DFT results

Q: What does DFT-r2SCAN give for calcium carbide (CaC2) (space group No. 71)?
A: The gap slope with pressure is -49.3 meV/GPa, the calculated gap slope with log volume is 3.01 eV, the calculated least direct gap slope with log volume is 3.19 eV and the hydrostatic bulk modulus is 61.1 GPa.
As measured, CaC2 (CaC2-I, tetragonal, I4/mmm) has a bulk modulus of 62 GPa (powder, in situ high-pressure XRD).

Q: What does r2SCAN+U give for apatite-type Ba5Mn3O12F?
A: The electron density of states mass is 7.7 m_e, the effective density of conduction states at 300 K is 5.4e+20 per cm³, the distance to the next conduction band of its spin is 0.00 eV, the distance to the conduction bottom of the other spin is 0.03 eV, the hole mass is 7.8 m_e and the hole density of states mass is 5.7 m_e.